Compound, Symmetry, Case, Method, Remark, Result, lab value
EuOH, No. 166, -, GGA-PBEsol, without LO-TO splitting, highest phonon wavenumber at q = 0 (without LO–TO splitting) 926 cm-1, -
Pd₃Nb₂O₈, No. 2, -, r2SCAN meta-GGA, doubtful, mh* (harmonic average over directions) 1.605 m_0, -
Pb₃HgSTe₃, No. 160, -, HLE17, -, calculated min. direct gap 1.127 eV, -
β-cristobalite SiO2, I-42d, -2% uniaxial strain along [110], BKS (force field), -, E_strain 0.823 meV atom⁻¹; applied uniaxial stress (σ > 0 for tension) -0.607 GPa, -
HfV₂TaC₄, No. 25, on the lattice of TiV2TaC4, HSE06 hybrid DFT, -, D(E) averaged from about 0.2 eV below to about 0.2 eV above EF 0.263 states/eV per atom, -
rhombohedral perovskite KNbO₃, -, -, DD-PBE0, -, calculated min. direct gap 4.797 eV, -
ordered CsRb₀.₅K₀.₅S, No. 115, -, GGA-PBEsol, -, compression modulus 17 GPa, -
BeHg₃S₂Se₂, No. 42, "+2% biaxial strain in the (001) plane, other dimensions held", TM, -, E_strain 7.144 meV atom⁻¹; average in-plane stress (tensile positive) 2.333 GPa, -
SnSi4Ge2C, Cm, -, BEEF-vdW, -, enthalpy of formation 0.27 eV atom⁻¹, -
LuSc₂InN₄, No. 139, -, PET-OMAD-S (machine-learned potential), -, V/N 11.9 A^3/atom, -
Ga₂AlP₃, No. 156, -, HSE06 hybrid DFT, -, V/N 20.5 A^3/atom, -
FeB, Cmcm, -, HSE06 hybrid DFT, -, D(E) averaged from about 0.2 eV below to about 0.2 eV above EF 0.302 states/eV per atom; spin polarisation in the vicinity of the Fermi level -13.95 %; largest atomic spin magnetic moment 2.839 Bohr magnetons, "FeB (Pnma): ordered moment = 1.1 μB (for Fe, 4 K, magnetisation)"